First-principles data

HgN2 (C2/m) by r2SCAN meta-GGA (remark: doubtful) → volume 26.2 Å³/atom
OsRu3Se8 (R-3) by r2SCAN meta-GGA → volume 17.8 Å³/atom
rhombohedral H2 Pd1 Sr1 (R-3m) by PET-OMat-S (machine-learned potential) (remark: without LO-TO splitting) → highest zone-center phonon frequency 1823 cm-1
rhombohedral As2 Sn1 Zn1 (R3m) by r2SCAN meta-GGA → density of states within about 0.2 eV of the Fermi level 0.034 states/eV per atom
tetragonal Cu2 Ga3 Ta1 (P4/mmm) by r2SCAN meta-GGA → formation energy -0.03 eV/atom
HfSnO4 (Pmn21) by HSEsol → calculated band gap 2.74 eV
L10 NiFe (P4/mmm), +1.2% shear strain between [001] and [100] by MS1 → calculated band gap 0.00 eV
MoRu2 (I4/mmm) by rev-vdW-DF2 → density of states within about 0.2 eV of the Fermi level 1.267 states/eV per atom, mean Fermi velocity 4.381 10⁵ m/s
orthorhombic Al6 Ga2 Gd1 La1 (Amm2) by HISS → volume 20.0 Å³/atom
monoclinic Co1 Ni4 Pt1 (P2/m) by r2SCAN meta-GGA → volume 11.5 Å³/atom
Al3Ga2As5 (Imm2) by WC → calculated smallest direct gap 1.190 eV
orthorhombic Mg1 Se1 Te4 Zn4 (Imm2) by DFT (PBEsol) → calculated band gap 1.25 eV
La2Ni3Ge (P-6m2) by SevenNet-l3i5 (machine-learned potential) → shear modulus (Hill average) 15.82 GPa, Young's modulus (Hill average) 44.89 GPa, elastic constant C11 129.1 GPa, elastic constant C12 100.1 GPa, elastic constant C13 77.14 GPa, elastic constant C33 93.90 GPa
4H-SiC (P6<sub>3</sub>mc), +1.6% uniaxial strain along [11-20] by DFT-LDA → calculated smallest direct gap 3.283 eV; vs measured: unstrained SiC (cubic, F-43m): smallest direct gap = 6.0 eV (300 K)
trigonal In1 O8 Sc1 W2 (P-3m1) by HSE06 hybrid DFT → lattice constant a 5.843 Å, lattice constant c 7.568 Å, density 4.864 g/cm³, mean distance to the nearest neighbour 1.896 Å
tetragonal Mg2 Se1 Te1 (I-42d), +0.75% biaxial strain in the (100) plane by DFT (PBEsol) (remark: without LO-TO splitting) → highest zone-center phonon frequency 300 cm-1
YAgSn (F-43m) by r2SCAN meta-GGA → density of states within about 0.2 eV of the Fermi level 0.108 states/eV per atom
monoclinic La1 O3 Y1 (P2<sub>1</sub>/m) by DFT-LDA → calculated band gap 3.92 eV
ZnMg3SeTe2S (Pm) by DFT (PBEsol) → longitudinal speed of sound in a polycrystal 4.183 km/s, transverse speed of sound in a polycrystal 2.039 km/s, elastic Debye temperature 226.5 K
CsSrH2F (P4/mmm) by PET-MAD-S 1.6+D3(BJ) (machine-learned potential) → bulk modulus 27 GPa
C2F6O3 (P-1) by rVV10 → lowest optical phonon at the zone centre (negative if imaginary) 35.67 cm⁻¹
wurtzite BP (P63mc) by CAM-B3LYP → calculated band gap 4.71 eV; vs measured: BP (F-43m): band gap = 2.0 eV (300 K)
trigonal Ge1 O6 Sc2 Zn1 (P-3m1) by r2SCAN+D3(BJ) → volume 11.7 Å³/atom
K2TlTaSe4 (I-42m) by HSE06 hybrid DFT → lattice constant a 8.116 Å, lattice constant c 8.005 Å, density 4.909 g/cm³, mean distance to the nearest neighbour 2.739 Å, mean distance from K to its 4 nearest neighbours 3.345 Å